| Formula | Symmetry | measured | Method | Volume [Å³/atom] |
|---|---|---|---|---|
| TiBr₂ (titanium dibromide) | P3̄m1 | - | DFT (PBE) | 29.2 |
| KH | Fm-3m | volume 23.15 Å³/atom (diffraction) | LAK | 22.0 |
| In4(P2S6)3 | P21/c | volume 22.39 Å³/atom (diffraction) | r2SCAN+D4 | 22.6 |
| YB₆ (yttrium hexaboride) | Pm3̄m | - | optB86b-vdW | 9.8 |
| Zn₂Mo₃O₈ | P6₃mc | volume 10.94 Å³/atom (diffraction) | SCAN | 10.9 |
| PbTaSe₂ | P6̄m2 | volume 23.96 Å³/atom (diffraction) | r2SCANh | 24.3 |
| C15 NbCr₂ | Fd3̄m | volume 14.13 Å³/atom (diffraction) | PBE+D3 | 13.6 |
| CsCl-type TiCo | - | - | optB88-vdW | 13.1 |
| post-perovskite CaPtO₃ | - | volume 11.40 Å³/atom (diffraction) | r2SCAN0 | 11.2 |
| WAl₄ | Cm | - | r2SCAN meta-GGA | 15.8 |
| GdIn3 | Pm-3m | - | vdW-DF2 | 28.6 |
| copper aluminate spinel | - | volume 9.40 Å³/atom (diffraction) | LAK | 9.6 |
| CaWO₄ (calcium tungstate) | I4₁/a | volume 13.03 Å³/atom (diffraction) | AM05 | 13.0 |
| Ni₂HfGa | Fm3̄m | volume 13.81 Å³/atom (diffraction) | DFT (PBE) | 14.1 |
| L12 PdAu₃ | - | - | r2SCAN-L | 17.4 |
| chromium germanium carbide MAX phase | - | - | r2SCANh | 12.2 |